Calculated properties

[HSEsol] double perovskite Ca2NiWO6: maximum local spin moment = 1.747 μ_B [expt.: ordered moment = 1.94 μB (for Ni, 10 K, neutron powder diffraction)]